Formula; Symmetry; Case; Theory; Remark; Result; measured
Ti2Si3C5; #160; -; PBEsol; -; formation energy from the elements -0.15 eV atom⁻¹; -
InGaS2; #187; keeping the InGaSe2 lattice; LDA; -; calculated bandgap energy 0.42 eV; -
MnFe5Se6; P-3m1; -1.2% biaxial strain in the (0001) plane; PBE; -; magnetization M 0.19 μB/atom; -
Zr2WTiSi4; #6; ε_[100] = -2.4%, uniaxial; r2SCAN; -; mean atomic volume 15.8 Å3/atom; -
Mn2NiVO6; #11; -; r2SCAN; -; magnetization M 0.70 μB/atom; -
Ti3VO8; #115; ε_[001] = -1.5%, uniaxial; MACE-MPA-0 (machine-learned potential); -; mean atomic volume 11.7 Å3/atom; -
W4S3Se5; Cm; Cm order with 45% unlike pairs; r2SCAN+rVV10; doubtful: it includes the strain energy of another functional's geometry; total energy minus that of the Cm configuration in which 50% of pairs are unlike 0.808 meV/atom; -
hexagonal WC; P-6m2; -3% biaxial strain in the (0001) plane; r2SCAN; -; density of electronic states g(E) within roughly 0.2 eV on either side of the Fermi level 0.139 states/eV per atom; -
Pb5S2Se2Te; #107; I4mm atomic arrangement with 60% mixed pairs; PET-OMAD-S (machine-learned potential); -; mean atomic volume 28.6 Å3/atom; -
rhodium; -; -; vdW-DF-C09; -; incompressibility 293 GPa; bulk modulus 266.5 GPa (300 K)
W5Mo2; #69; ε = +3.6% along [010], all other strain components zero; r2SCAN; doubtful; E_strain 29.81 meV/atom; -
RuCo2PdSi8; #123; at 2 GPa; PBE; -; ΔV/V -1.263 %; -
Sr2HgB2O6; #166; (0001) biaxial strain, ε = -3%; PBE; -; electron effective mass m* 0.36 m₀; -
Ge2Ga2Te5; #164; +2.4% equibiaxial strain in (0001), other strain components zero; rev-vdW-DF2; -; calculated bandgap energy 0.00 eV; -
Al3PAs2; #119; ε_[001] = +3.6%, uniaxial; PBE; without LO-TO splitting; highest-frequency Γ mode without LO–TO splitting 416 cm⁻¹; -
MoPt2; #71; (001) biaxial strain, ε = +1.2%; PBE; -; calculated bandgap energy 0.00 eV; -
potassium orthovanadate; #121; at 4 GPa; AM05; -; calculated bandgap energy 3.81 eV; -
TiVO4; I41md; -; PBE; -; "density of electronic states g(E) within roughly 0.4 eV on either side of the Fermi level 0.311 states/eV per atom; degree of spin polarisation around E_F 87.39 %; max. atomic spin moment m_s 0.753 Bohr magnetons; energy per atom referenced to the Pmn21 atomic arrangement -2.399 meV/atom"; -
PdNiGe2; #11; (001) biaxial strain, ε = -0.5%; PBE; -; "cell length a 5.578 angstrom; unit-cell parameter b 3.539 angstrom; unit-cell parameter c 6.137 angstrom; density 8.508 g/cm³; nearest-neighbor distance averaged over all atoms 2.418 angstrom; shortest Ni–neighbor distance in the first coordination shell 2.357 angstrom"; -
lithium hexafluorophosphate; #148; +3% equibiaxial strain in (0001), other strain components zero; PBE; -; electron effective mass m* 0.83 m₀; -
nickel; -; -; optB86b-vdW; -; "density of electronic states g(E) within roughly 0.2 eV on either side of the Fermi level 1.693 states/eV per atom; mean carrier speed at the Fermi energy 2.767 10⁵ m/s; degree of spin polarisation around E_F -79.52 %; polycrystalline shear modulus in the Voigt-Reuss-Hill approximation 98.73 GPa; aggregate Young's modulus Y (VRH) 256.3 GPa; elastic stiffness c11 293.7 GPa"; shear modulus 80 GPa, Young's modulus 200 GPa (fcc), C11 247 GPa (fcc)
Al2PSb; P4/mmm; -; PBE; -; mean atomic volume 20.3 Å3/atom; -
VWO5; #107; -; revTPSS; -; density of electronic states g(E) within roughly 0.2 eV on either side of the Fermi level 0.311 states/eV per atom; -
CuNiTe2; R-3m; -; PBEsol; -; formation energy from the elements -0.07 eV atom⁻¹; -
SrSeS; #9; -; r2SCAN; -; mean atomic volume 27.6 Å3/atom; -
InAuCuSn; #156; -; PBEsol; -; "density 10.25 g/cm³; nearest-neighbor distance averaged over all atoms 2.663 angstrom; cell length a 4.195 angstrom; unit-cell parameter c 5.249 angstrom; average distance from the Cu site to its 8 nearest neighbors 2.683 angstrom"; -
W4S5Se3; #6; Pm atomic arrangement with 54% mixed pairs; GFN1-xTB (tight binding); -; mean atomic volume 17.7 Å3/atom; -
Cd2AsF; #166; at 10 GPa; r2SCAN; -; density of electronic states g(E) within roughly 0.2 eV on either side of the Fermi level 0.017 states/eV per atom; -
Mo6TlSe8; R-3; -; PBEsol; -; formation energy from the elements -0.53 eV atom⁻¹; -
Au2InSn2Sb; #115; -; MACE-MPA-0 (machine-learned potential); -; formation energy from the elements -0.13 eV atom⁻¹; -
2H beta-gallium selenide; -; -; HSEsol; -; calculated bandgap energy 1.64 eV; band gap 2.0 eV
GaAl2N3; #8; +1.5% equibiaxial strain in (010), other strain components zero; LDA; -; calculated bandgap energy 3.16 eV; GaAl2N3 (alloy, P63mc): band gap 4.87 eV (film, optical transmittance and reflectance)